{"compound": "Hf2Ge", "space_group": "I4/mcm", "system": "(110) surface", "method": "r2SCAN+rVV10", "surface energy [J/m²]": 2.80}
{"compound": "Ca₂TaMoO₆", "space_group": "P2₁/c", "system": "(112) surface plane", "method": "DFT (r2SCAN)", "surface energy [J/m²]": 1.51}
{"compound": "CuAlO2", "space_group": "I-42d", "method": "the study of doping limits (r2SCAN, against HSE06's band edges)", "n-type doping limit below the conduction-band bottom [eV]": 1.01, "p-type doping limit above the valence-band top [eV]": 0.05, "lower doping limit [eV]": 0.05}
{"compound": "C₂N₂Se", "space_group": "Cmce", "method": "r2SCAN+rVV10", "net magnetic moment [μB per atom]": 0.00}
{"compound": "PbTi₃O₇", "space_group": "P2₁/m", "method": "hybrid DFT (HSE06)", "complexity factor of the electrons in HSE06": 1.9, "electron mass in HSE06, in the lightest direction [mₑ]": 1.27, "least vertical distance from the electrons' band to the next, near its edge, in HSE06 [eV]": 0.01, "assured complexity factor of the electrons in HSE06": 1.9, "assured density-of-states mass of the electrons in HSE06 [mₑ]": 4.10, "least vertical distance from the electrons' band to the next, near its edge, in HSE06, up to 5 eV [eV]": 0.01}
{"compound": "lithium strontium orthosilicate", "space_group": "P3₁21", "method": "r2SCAN+rVV10", "net magnetic moment [μB per atom]": 0.00}
{"compound": "CuAu-type In₀.₅Ga₀.₅P", "method": "derived from a search for surface states (r2SCAN)", "remark": "may differ on a face or cut of like energy", "share of the crystal's semilocal gap that the face keeps [%]": 82}
{"compound": "Pb", "space_group": "Fm-3m", "method": "DFT-PBEsol", "computed band gap [eV]": 0.00, "lab value": "band gap 0 eV (a metal, no gap)"}
{"compound": "SrMg₁₂", "space_group": "I4/mmm", "method": "DFT (r2SCAN)", "density [g/cm³]": 1.95, "energy above competing phases [meV/atom]": 6, "cohesive energy [eV/atom]": 1.75, "states at Fermi level [per eV per atom]": 0.34}
{"compound": "ZrCoP", "space_group": "Pnma", "method": "DFT-PBEsol", "density [g/cm³]": 7.41, "energy above competing phases [meV/atom]": -103, "states at Fermi level [per eV per atom]": 0.15}
{"compound": "Rb₂MgSnTe₄", "space_group": "I4̄2m", "method": "DFT (r2SCAN)", "density [g/cm³]": 4.61, "energy above competing phases [meV/atom]": -25, "cohesive energy [eV/atom]": 2.86}
{"compound": "Cu₂MgSiTe₃Se", "space_group": "Cm", "method": "r2SCAN+rVV10", "volume [Å³ per atom]": 25.9}
{"compound": "Ta₄Pd", "space_group": "P4/nmm", "method": "DFT (r2SCAN)", "bulk modulus [GPa]": 207}
{"compound": "Mg3ZnO4", "space_group": "R-3m", "method": "DFT (r2SCAN)", "density [g/cm³]": 4.49, "energy above competing phases [meV/atom]": 25, "cohesive energy [eV/atom]": 4.86}
{"compound": "Y2GaSn", "space_group": "P21/m", "system": "(10-1) surface", "method": "DFT (r2SCAN)", "remark": "on (10−1), with the saddle 0.45 eV below the gas", "barrier to splitting gaseous H2O in r2SCAN [eV]": 0.00}
{"compound": "ScTi4N5", "space_group": "Immm", "system": "temperature: 1600", "method": "PET-MAD, by classical dynamics at 300 K", "linear thermal expansion at 300 K in dynamics under a universal potential [10⁻⁶/K]": 8.9}
{"compound": "RbPd₄S₂", "space_group": "Cmmm", "method": "DFT (r2SCAN)", "shear modulus [GPa]": 20, "Young's modulus [GPa]": 54}
{"compound": "La6MoO12", "space_group": "R-3", "system": "(0001) surface", "method": "the study of adsorption in HSE06 (starting from r2SCAN's structures)", "adsorption energy of OH by HSE06 [eV]": 1.27}
{"compound": "kotulskite (palladium monotelluride)", "method": "DFT (LDA)", "formation energy [eV per atom]": -0.38, "lab value": "formation enthalpy -37.7 kJ/mol, or -0.195 eV/atom (kotulskite, 298.15 K)"}
{"compound": "SrLaInO₄", "space_group": "Pnma", "system": "(111) surface plane", "method": "DFT (r2SCAN)", "surface energy [J/m²]": 1.02}
{"compound": "orthorhombic La₂CoO₄", "system": "(131) surface plane", "method": "DFT (r2SCAN)", "surface energy [J/m²]": 1.04}
{"compound": "YNiGe2", "space_group": "Cmcm", "system": "(131) surface", "method": "DFT (r2SCAN)", "remark": "on (131), next to Ni and Y", "energy of CH4's fragments side by side in r2SCAN [eV]": 0.56}
{"compound": "BaZrTeO₆", "space_group": "P312", "method": "r2SCAN+rVV10", "net magnetic moment [μB per atom]": 0.00}
{"compound": "perovskite MgNi₃C", "method": "DFT-PBEsol", "density [g/cm³]": 6.57, "energy above competing phases [meV/atom]": 45, "states at Fermi level [per eV per atom]": 1.07}
{"compound": "Hf5Si3", "space_group": "P63/mcm", "method": "DFT (r2SCAN)", "bulk modulus [GPa]": 147}
{"compound": "AgSbTe", "space_group": "Pnma", "method": "DFT (r2SCAN)", "formation energy [eV per atom]": -0.06}
{"compound": "MgV5O10", "space_group": "P1", "method": "r2SCAN+U+rVV10", "largest atomic moment [μB]": 1.45, "magnetisation [T]": 0.47, "lead of parallel spins over the best other order [meV per magnetic atom]": 3}
{"compound": "ZrIrSi", "space_group": "Pnma", "method": "DFT (r2SCAN)", "bulk modulus [GPa]": 216}
{"compound": "Mg₅Pd", "space_group": "P6̄2m", "method": "DFT (r2SCAN)", "shear modulus [GPa]": 24, "Young's modulus [GPa]": 62}
{"compound": "titanium orthosilicate", "space_group": "Cmmm", "method": "DFT (r2SCAN)", "electron self-trapping energy [eV]": 0.14, "depth of the self-trapped electron's level [eV]": 0.95}
{"compound": "La3GaOS5", "space_group": "Pnma", "method": "HSEsol", "net magnetic moment [μB per atom]": 0.00}
{"compound": "Hg₂CdSeS₂", "space_group": "Cmc2₁", "method": "r2SCAN+rVV10", "volume [Å³ per atom]": 26.5}